{"compound": "Sr3La4O9", "space_group": "Cc", "method": "r²SCAN", "remark": "signs depend on the cell's orientation", "second harmonic generation (SHG) coefficient d11 [pm/V]": -1.96, "second harmonic generation (SHG) coefficient d33 [pm/V]": -0.73, "second harmonic generation (SHG) coefficient d12 [pm/V]": 0.31, "second harmonic generation (SHG) coefficient d13 [pm/V]": 0.20, "second harmonic generation (SHG) coefficient d32 [pm/V]": -0.18, "second harmonic generation (SHG) coefficient d31 [pm/V]": -0.11}
{"compound": "NbFeP", "space_group": "Pnma", "method": "r²SCAN", "ρa(300 K) [μΩ-cm]": 61, "ρb(300 K) [μΩ-cm]": 39, "resistivity ρc at room temperature [μΩ-cm]": 49}
{"compound": "Hg4TeSeS2", "space_group": "I-42m", "system": "holes in the valence band", "method": "r2SCAN + spin-orbit coupling", "remark": "The undoped crystal's own electrons and holes change the coefficient by 10 μV/K or more up to 10¹⁹ per cm³ at 300 K, up to 10²⁰ at 600 K and up to 10²⁰ at 900 K, and the second set's often at heavier doping and lower temperature too. Those values, of which some even have their sign reversed, hang on the gap, and on giving electrons and holes the same relaxation time. r2SCAN usually makes a gap too narrow", "(PF/τ)_max (300 K) [×10¹⁰ W/(m K² s)]": 8.6, "(PF/τ)_max (600 K) [×10¹⁰ W/(m K² s)]": 29, "(PF/τ)_max (900 K) [×10¹⁰ W/(m K² s)]": 53}
{"compound": "InGaAs2", "space_group": "I-42d", "method": "r2SCAN+rVV10", "one-dimensional rms displacement of In atoms at 298 K [Å]": 0.105, "one-dimensional rms displacement of Ga atoms at 298 K [Å]": 0.099, "one-dimensional rms displacement of As atoms at 298 K [Å]": 0.094}
{"compound": "BaAg2", "space_group": "P6/mmm", "method": "r²SCAN", "resistivity temperature coefficient α at room temperature [% per K]": 0.34, "electrical resistivity at 77 K [μΩ-cm]": 3.2, "electrical resistivity ρ at room temperature of a 8 nm wire oriented along the most favourable of the three axes [μΩ-cm]": 29, "300 K current-weighted mean free path of conduction electrons [nm]": 17, "Drude lifetime τD at room temperature [fs]": 21, "electronic part of the thermal conductivity at room temperature derived from the electrical resistivity via the W–F law [W/mK]": 52}
{"compound": "kermesite (Sb2OS2)", "space_group": "P-1", "method": "r2SCAN + spin-orbit coupling", "intrinsic electrical conductivity in the most conductive direction divided by the relaxation time at 900 K [×10¹⁸ per Ω m s]": 0.0032, "undoped electrical conductivity over relaxation time along the second principal axis at 900 K [×10¹⁸ per Ω m s]": 0.00062, "σ3/τ (undoped, 900 K) [×10¹⁸ per Ω m s]": 9.8e-05}
{"compound": "BiCu2O2(PO4)", "space_group": "Pnma", "method": "r²SCAN", "phonon cut-off frequency ν_max [1/cm]": 1136, "phonon band centre [1/cm]": 395, "Debye temperature from the mean phonon frequency [K]": 758, "max. phononic bandgap width [1/cm]": 269, "zero-point energy [meV atom⁻¹]": 73.5, "specific heat at constant volume at 298 K [J g⁻¹ K⁻¹]": 0.394}
{"compound": "CdInAsS", "space_group": "R3m", "method": "r2SCAN+rVV10 and r2SCAN", "frequency of the most intense IR-active phonon [1/cm]": 215, "maximum IR mode intensity [km/mol]": 562, "total IR intensity [km/mol]": 1136, "frequency of the highest polar LO mode [1/cm]": 314}
{"compound": "YScTeO6", "space_group": "P-31c", "method": "r²SCAN", "energy above the convex hull [meV atom⁻¹]": 33, "cohesive energy per atom [eV per atom]": 5.76, "volumetric mass density [g/cm3]": 5.11, "E_form (SOC) [eV per atom]": -2.702}
{"compound": "SrAg", "space_group": "Pnma", "method": "r²SCAN", "ρa(300 K) [μΩ-cm]": 19, "ρb(300 K) [μΩ-cm]": 15, "resistivity ρc at room temperature [μΩ-cm]": 27}
{"compound": "Ti3Ni4Sb4", "space_group": "I-42m", "system": "holes", "method": "HSE06 + spin-orbit coupling", "(PF/τ)_max (300 K) [×10¹⁰ W/(m K² s)]": 19, "(PF/τ)_max (600 K) [×10¹⁰ W/(m K² s)]": 46, "(PF/τ)_max (900 K) [×10¹⁰ W/(m K² s)]": 66}
{"compound": "CaSn2S3", "space_group": "I4/mmm", "system": "holes in the valence band", "method": "HSE06 + spin-orbit coupling", "Seebeck coefficient (1e+18 cm⁻³ doping, 600 K) [μV/K]": 383, "Seebeck coefficient (1e+19 cm⁻³ doping, 600 K) [μV/K]": 282, "Seebeck coefficient (1e+20 cm⁻³ doping, 600 K) [μV/K]": 117}
{"compound": "SrAl2O4", "space_group": "P21", "system": "absolute temperature 600 K", "method": "r²SCAN", "frequency ω at which the normalized cumulative κL reaches 50% [1/cm]": 57, "frequency ω at which the normalized cumulative κL reaches 90% [1/cm]": 424}
{"compound": "RbErO2", "space_group": "R-3m", "system": "at 600 K", "method": "r²SCAN", "cubic-to-harmonic force ratio in percent at classical thermal displacements": 26, "percent of heat-carrying phonon scattering due to four-phonon processes": 21, "coherence contribution to lattice thermal conductivity in percent": 6}
{"compound": "Na5TaO5", "space_group": "C2/c", "system": "absolute temperature 300 K", "method": "r²SCAN", "a-axis κph within one 100 nm crystallite [W/mK]": 2.7, "phonon thermal conductivity in the b direction inside one 100 nm grain [W/mK]": 2.0, "intragrain lattice thermal conductivity along c for a grain size of 100 nm [W/mK]": 2.3}
{"compound": "SrMg5Bi4", "space_group": "P-3m1", "system": "electron carriers", "method": "r2SCAN + spin-orbit coupling", "remark": "The undoped crystal's own electrons and holes change the coefficient by 10 μV/K or more up to 10¹⁹ per cm³ at 300 K, up to 10²⁰ at 600 K and up to 10²⁰ at 900 K, and the second set's often at heavier doping and lower temperature too. Those values hang on the gap, and on giving electrons and holes the same relaxation time. r2SCAN usually makes a gap too narrow. HSE06 gives these bands no gap", "Seebeck coefficient (1e+18 cm⁻³ doping, 900 K) [μV/K]": -84, "Seebeck coefficient (1e+19 cm⁻³ doping, 900 K) [μV/K]": -100, "Seebeck coefficient (1e+20 cm⁻³ doping, 900 K) [μV/K]": -170, "Seebeck coefficient (1e+21 cm⁻³ doping, 900 K) [μV/K]": -61}
{"compound": "TmRuSi", "space_group": "Pnma", "method": "r²SCAN", "% change in a per 1% change in cell volume": 0.35, "percentage b-axis strain at 1% volumetric strain": 0.27, "percent c-axis strain at 1% volumetric strain": 0.38}
{"compound": "DyAlO3 perovskite", "system": "absolute temperature 600 K", "method": "r²SCAN", "lattice contribution to the thermal conductivity parallel to a [W/mK]": 4.8, "κL along b [W/mK]": 5.8, "c-axis lattice thermal conductivity [W/mK]": 5.6}
{"compound": "AgZn2BO4", "space_group": "I-42m", "method": "r²SCAN", "highest electromechanical coupling k² in the thickness-shear mode [%]": 4.6, "maximum effective transverse piezoelectric coefficient e31,f [C/m²]": 0.54, "maximum piezoelectric energy-harvesting figure of merit (FOM) [GPa]": 3.1}
{"compound": "Hf3O3N2", "space_group": "Cmc21", "system": "electron carriers", "method": "r2SCAN + spin-orbit coupling", "Seebeck coefficient (1e+18 cm⁻³ doping, 300 K) [μV/K]": -656, "Seebeck coefficient (1e+19 cm⁻³ doping, 300 K) [μV/K]": -458, "Seebeck coefficient (1e+20 cm⁻³ doping, 300 K) [μV/K]": -265, "Seebeck coefficient (1e+21 cm⁻³ doping, 300 K) [μV/K]": -99}
{"compound": "ε-HfH2", "space_group": "I4/mmm", "system": "holes in the valence band", "method": "r2SCAN + spin-orbit coupling", "remark": "The undoped crystal's own electrons and holes change the coefficient by 10 μV/K or more up to 10²¹ per cm³ at 300 K, up to 10²¹ at 600 K and up to 10²¹ at 900 K, and the second set's often at heavier doping and lower temperature too. Those values, of which some even have their sign reversed, hang on the overlap, and on giving electrons and holes the same relaxation time. r2SCAN can close a real gap. HSE06 gives these bands no gap", "Seebeck coefficient (1e+18 cm⁻³ doping, 300 K) [μV/K]": -5, "Seebeck coefficient (1e+19 cm⁻³ doping, 300 K) [μV/K]": -5, "Seebeck coefficient (1e+20 cm⁻³ doping, 300 K) [μV/K]": -5, "Seebeck coefficient (1e+21 cm⁻³ doping, 300 K) [μV/K]": -4}
{"compound": "Li2O2", "space_group": "P-62m", "system": "holes in the valence band", "method": "HSE06 + spin-orbit coupling", "Seebeck coefficient (1e+18 cm⁻³ doping, 900 K) [μV/K]": 812, "Seebeck coefficient (1e+19 cm⁻³ doping, 900 K) [μV/K]": 614, "Seebeck coefficient (1e+20 cm⁻³ doping, 900 K) [μV/K]": 416, "Seebeck coefficient (1e+21 cm⁻³ doping, 900 K) [μV/K]": 225}
{"compound": "KBPO4F", "space_group": "Cc", "method": "r²SCAN", "remark": "signs depend on the cell's orientation", "piezoelectric polarisation per unit strain, e31 [C/m²]": -0.10, "piezoelectric polarisation per unit strain, e32 [C/m²]": -0.02, "piezoelectric polarisation per unit strain, e33 [C/m²]": -0.16, "piezoelectric polarisation per unit strain, e35 [C/m²]": -0.04}
{"compound": "PrNi2B2C", "space_group": "I4/mmm", "method": "r²SCAN", "ρa(300 K) [μΩ-cm]": 14, "resistivity ρc at room temperature [μΩ-cm]": 24, "measured": "resistivity = 33 μΩ cm (single crystal, in the basal plane, 295 K, dc four-probe)"}